DFT results

- trigonal Co3Pt4Sn4 (P3m1): DFT (PBEsol) net magnetization 0.05 μB per atom
- orthorhombic Pb2ZrHfO6 (Pmm2), ε_biax = +2% in the (001) plane, all other strains zero: MACE-MPA-0 (machine-learned potential) elastic strain energy 11.55 meV per atom, direction-averaged in-plane stress σip (positive for tension) 5.911 GPa
- orthorhombic Ba3ZrHf2O9 (Cmmm): DFT (PBE) (remark: doubtful) directional harmonic mean hole mass ⟨1/mh*⟩⁻¹ 1.212 m_e
- Au2In3 (C2/m): DFT (PBEsol) E_f -0.12 eV per atom
- Cd2SSe (P3m1), +3% uniaxial strain along [0001]: revTPSS V/N 27.7 Å³/atom
- orthorhombic ScAlNb2O8 (C222), ε_biax = +3.6% in the (010) plane, all other strains zero: r2SCAN meta-GGA (remark: doubtful) conduction-band effective mass 0.56 m_e
- orthorhombic RbYCdN2 (P222), (100) in-plane biaxial strain of +2.4%: PET-OMAD-S (machine-learned potential) elastic strain energy 7.695 meV per atom, direction-averaged in-plane stress σip (positive for tension) 2.062 GPa
- c-BN, pressurized to 3 GPa: r2SCAN+D3(BJ) V/N 5.8 Å³/atom [measured: BN (F-43m) at ambient pressure: volume = 5.91 Å³/atom (diffraction)]
- trigonal Ag2SnF6 (P-31m): SevenNet-0 (machine-learned potential) (remark: without LO-TO splitting) top zone-centre optical mode 492 cm-1
- orthorhombic Sr2TiSnO6 (Pmm2): GW (G0W0 from PBE) calculated bandgap 3.87 eV
- tetragonal Pb2ZrTiO6 (P4mm): r2SCAN meta-GGA E_f -2.63 eV per atom
- orthorhombic NiAg3 (Cmmm): EAM (force field) compression modulus 117 GPa
- rhombohedral BeSnAs2 (R3m): DFT-LDA V/N 21.7 Å³/atom
- tetragonal TaNbRu2 (P4/mmm): DFT-LDA (remark: doubtful) avg. Fermi velocity vF 3.794 10⁵ m/s
- monoclinic Ru2PtNiGe4 (Pm): r2SCAN meta-GGA (remark: doubtful: it includes the strain energy of another functional's geometry) E_f -0.35 eV per atom
- trigonal InGaSb2 (P3m1): DFT (PBEsol) a 4.454 Å, unit-cell parameter c 7.351 Å, mass per unit volume 5.628 g cm⁻³, mean NN distance 2.698 Å, minimum distance from Ga to any other atom 2.658 Å
- alpha-LiAlO2 (R-3m): r2SCAN meta-GGA directional harmonic mean hole mass ⟨1/mh*⟩⁻¹ 1.745 m_e
- orthorhombic InSbPAs (Pmm2), (010) in-plane biaxial strain of -0.75%: DFT (PBEsol) V/N 22.2 Å³/atom
- CdZnS2 (P3m1): rSCAN (remark: doubtful: it includes the strain energy of another functional's geometry) energy relative to the R3m phase 0.42 meV per atom
- wurtzite CdSe, (0001) in-plane biaxial strain of -0.8%: DFT (PBEsol) εzz (z normal to the (0001) plane) 0.735 %
- cubic CuZnH3 (Pm-3m), pressurized to 3 GPa: DFT (PBEsol) V/N 8.0 Å³/atom
- rhombohedral CuSbF4 (R-3m): DFT-LDA E_f -1.76 eV per atom
- hexagonal Si2GeC (P63mc): DFT-LDA density of states at the Fermi energy 0.207 states/eV per atom
- hexagonal TiSiC2 (P63mc), ε_biax = +3% in the (0001) plane, all other strains zero: HSE06 hybrid DFT calculated smallest valence-to-conduction band gap at the same k-point 1.930 eV
- Ti2SiGe (Pmmm), -3% uniaxial strain along [001], other dimensions held: MACE-MPA-0 (machine-learned potential) elastic strain energy 4.772 meV per atom, uniaxial tensile stress (negative in compression) -3.348 GPa
- monoclinic Zn4Se2STe (Pm): DFT (PBEsol) conduction-band effective mass 0.11 m_e
- rhombohedral Cu3FeSi4 (R3), pressurized to 5 GPa: DFT (PBE) ΔV/V0 -3.227 %
- rhombohedral Zn2SSe (R3m): CHGNet 0.3.0+D3(BJ) (machine-learned potential) compression modulus 85 GPa
- cubic Ca3VO4 (Pm-3m): DFT (PBEsol) directional harmonic mean hole mass ⟨1/mh*⟩⁻¹ 3.334 m_e, shear modulus (VRH average) 88.48 GPa, Young's modulus (Voigt–Reuss–Hill average) 216.5 GPa, maximum spin magnetic moment on a single atom 2.174 Bohr magnetons, Poisson's ratio (Hill) 0.223, vL (polycrystal) 7.941 km/s
- SbVSe4, 2D sheet, +1.6% in-plane uniaxial strain perpendicular to the shortest lattice vector, other dimensions fixed: DFT (PBEsol) mean NN distance 2.523 Å, separation of the outermost nuclei along the surface normal 3.057 Å, min. Sb–1NN distance 2.744 Å, distance from Sb to its farthest first-shell neighbor 2.747 Å
- rhombohedral HfZr2Ta2N5 (R-3m): PET-MAD-S 1.6 (machine-learned potential) elastic stiffness coefficient c44 171.2 GPa, Poisson's ratio (Hill) 0.300, vL (polycrystal) 5.809 km/s, transverse sound velocity vt of the polycrystalline aggregate 3.103 km/s, Debye temperature (elastic) 458.0 K
- trigonal Nb3TaC3Si (P3m1): MACE-MPA-0 (machine-learned potential) E_f -0.58 eV per atom